DFT results

With GGA-PBEsol, we obtain for the (010) surface of SnS (Pnma) (6.0 Å film) an ionization potential of 4.94 eV. Experiment gives SnS (Pnma) an ionisation energy of 4.71 eV (single crystal, 300 K, XPS).
Calculations on NiIrSi (P-62m) with r²SCAN yield a ρ<sub>calc</sub> of 12.70 g/cm³, a mean nearest-neighbour (NN) spacing of 2.306 Å, a unit cell dimension a of 5.869 Å, a lattice constant c of 3.669 Å and an average distance between Ir and its 11 nearest neighbours of 2.653 Å.
Calculations on the (010) surface of monoclinic HfO2 (P21/c) (5.2 Å film) with RPBE yield an ionization potential of 3.50 eV.
With RPBE, we obtain for In substituting for Nb in NbMoS2Se2 (P-6m2) (1 in 4) (remark: doubtful: it includes the strain energy of another functional's geometry) a ΔE<sub>sub</sub> of 3.90 eV.
Calculations on AgCuNi<sub>4</sub>Te<sub>8</sub> (F-43m) with LAK (remark: doubtful: it includes the strain energy of another functional's geometry) yield an excess enthalpy over a mechanical mixture of Fd-3m Ni<sub>2</sub>AgTe<sub>4</sub> and Fd-3m Ni<sub>2</sub>CuTe<sub>4</sub> of 6.787 meV atom⁻¹.
Calculations on InAlLi<sub>2</sub>Se<sub>4</sub> (I-4) with GGA-PBEsol yield a ρ<sub>calc</sub> of 3.998 g/cm³, a mean nearest-neighbour (NN) spacing of 2.458 Å, a unit cell dimension a of 5.921 Å, a lattice constant c of 11.17 Å, an average distance between In and its 4 nearest neighbours of 2.589 Å and an average distance between Al and its 4 nearest neighbours of 2.398 Å.
With GGA-PBEsol, we obtain for silver on the nickel site (next to 9 Ni and 3 Pd) in Ni<sub>5</sub>Pd (C2/m) (sublattice concentration 1/30) a ΔE<sub>sub</sub> of 0.74 eV.
Calculations on a neutral silicon monovacancy (site 1 of 2) in SnGe<sub>3</sub>Si<sub>2</sub>N<sub>8</sub> (Pm) (28 atoms per supercell) with GGA-PBE (remark: doubtful) yield a net μ<sub>spin</sub> per cell of 4 μB and a maximum atom-resolved spin moment of 0.312 μB.
With GGA-PBE, we obtain for a (001) slab of Cu<sub>5</sub>Au (P2/m) (slab thickness = 6.4 Å) a mean nearest-neighbour (NN) spacing of 2.590 Å, a film thickness (nucleus to nucleus) of 4.389 Å and a closest atom–atom distance of 2.570 Å.
With r²SCAN, we obtain for a neutral sulfur monovacancy (next to 6 Mg) in ordered Mg<sub>0.75</sub>Zn<sub>0.25</sub>S (Pm-3m) (vs. pure elements, 32 atoms/cell) (remark: doubtful: it includes the strain energy of another functional's geometry) a formation energy E<sub>f</sub> of 4.40 eV.
With HSE06@PBE, we obtain for a (100) slab of monoclinic GaAlO<sub>3</sub> (slab thickness = 5.2 Å) a calculated band-gap energy of 3.96 eV. As measured, GaAlO3 (alloy, R-3c) has a band gap of 6.45 eV (film, XPS energy-loss onset).
Calculations on a (010) slab of NiFeF<sub>4</sub> (Cmmm) (slab thickness = 10.1 Å) with PET-OMat-S (machine-learned potential) yield an E<sub>surf</sub> of 0.61 J/m^2.